We ran DFT-HSE06 on ScAlN2 (P-4m2) and found that its calculated band gap is 3.36 eV.
When the (110) surface of CoNiZn2 (Fm-3m) (4.0 Å film) is calculated with DFT-r2SCAN (remark: doubtful: it includes the strain energy of another functional's geometry), the surface energy is 1.45 J/m2.
We ran DFT-PBEsol on RbCuO$_{2}$(100) surface (Cmcm) (12.1 Å film) and found that its ionization energy is 3.59 eV.
When Cd$_{4}$HgS$_{4}$Se(010) surface (Cm) (4.2 Å film) is calculated with PET-MAD-S 1.6+D3(BJ) (machine-learned potential), the surface energy is 0.44 J/m2.
We ran rMS-RPBEl on Cu$_{3}$Ag$_{2}$Zn (Cmmm) (remark: doubtful: it includes the strain energy of another functional's geometry) and found that its energy of formation is 0.04 eV/atom.
We ran DFT-r2SCAN on WRh$_{3}$Al$_{2}$ (P4/mmm) and found that its volume is 13.6 Å³/atom.
We ran HSE03 on Sr$_{2}$PdAl(11$\bar{2}$0) surface (R3m) (4.4 Å film) (remark: doubtful) and found that its density of states within about 0.2 eV of the Fermi level is 0.620 states/eV per atom.
We ran DFT-r2SCAN on a Cd atom occupying a Cu lattice site (site 1 of 3) in La$_{2}$AuCu$_{4}$Sn$_{3}$ (C222) (1 in 12) and found that its lattice constant a is 6.332 Å, its lattice constant b is 6.385 Å, its lattice constant c is 10.53 Å, its mean distance from the doped site to its 4 nearest neighbours is 2.788 Å and its change in volume per atom is 1.742 %.
We ran DFT-HSE06 on SrCa2MgAu4 (R-3m) and found that its calculated band gap is 0.00 eV.
When the (110) surface of Co3GaAl2 (P4/mmm) (8.0 Å film) is calculated with DFT-HSE06, the density of states within about 0.2 eV of the Fermi level is 0.329 states/eV per atom.
When Mg$_{5}$Zn(110) surface (P4/mmm) (6.7 Å film) is calculated with DFT-PBEsol, the work function is 3.68 eV.
We ran DFT-HSE06 on the (010) surface of B4PAs2Sb (Cm) (8.5 Å film) and found that its calculated smallest direct gap is 1.429 eV.
When BaSrTe$_{2}$ (R$\bar{3}$m) is calculated with DFT-PBEsol, the energy of formation is -1.76 eV/atom.
We ran DFT (LDA) on Ca$_{3}$Mg$_{4}$(10$\bar{1}$0) surface (P6$_{3}$/m) (8.1 Å film) (remark: doubtful: it includes the strain energy of another functional's geometry) and found that its surface energy is 0.66 J/m2.
When the (11-20) surface of KClF2 (R-3m) (10.8 Å film) is calculated with DFT-r2SCAN, the electron affinity is 3.05 eV.
When a Ga atom occupying an Al lattice site in YPd$_{5}$Al$_{2}$ (Fmmm) (1 in 8) is calculated with DFT-HSE06 (remark: doubtful), the density of states within about 0.4 eV of the Fermi level is 0.206 states/eV per atom.
We ran DFT-HSE06 on Sn$_{5}$As$_{4}$P(100) surface (I4/mmm) (6.0 Å film) (remark: doubtful: the cell's symmetry or starting geometry may have kept it from a lower structure) and found that its density of states within about 0.2 eV of the Fermi level is 0.447 states/eV per atom.
We ran DFT-r2SCAN on BaSrRhO$_{3}$(100) surface (C2/m) (13.0 Å film) and found that its mean distance to the nearest neighbour is 2.214 Å, its distance between the film's outermost nuclei is 10.77 Å and its shortest distance between two atoms is 1.931 Å.
We ran SevenNet-l3i5 (machine-learned potential) on CaH$_{2}$ (Fm$\bar{3}$m) and found that its volume is 13.3 Å³/atom. Experimentally, CaH2 (Pnma) has a volume of 12.25 Å³/atom (150 K, diffraction).
We ran DFT-PBEsol on a Ge atom occupying a W lattice site in tetragonal BaWO$_{4}$ (25% Ge) and found that its calculated widest gap near the Fermi level is 4.206 eV and its calculated gap between filled and empty levels is 0.074 eV.
When the (11-20) surface of CoPtNi3 (R3m) (7.7 Å film) is calculated with MVS, the work function is 4.41 eV.
When SrCaHgP$_{2}$ (Cmc2$_{1}$) is calculated with DFT-PBEsol (remark: without LO-TO splitting), the top optical phonon is 281 cm-1.
When Au substituting for Ni in WNi4 (C2/m) (1 in 24) is calculated with DFT-r2SCAN, the lattice constant a is 8.058 Å, the lattice constant b is 3.542 Å, the lattice constant c is 5.711 Å, the mean distance from the doped site to its 12 nearest neighbours is 2.608 Å and the change in volume per atom is 2.134 %.
We ran DFT-r2SCAN on ScHfRuCo (P4mm) and found that its lattice constant a is 3.192 Å and its lattice constant c is 6.353 Å.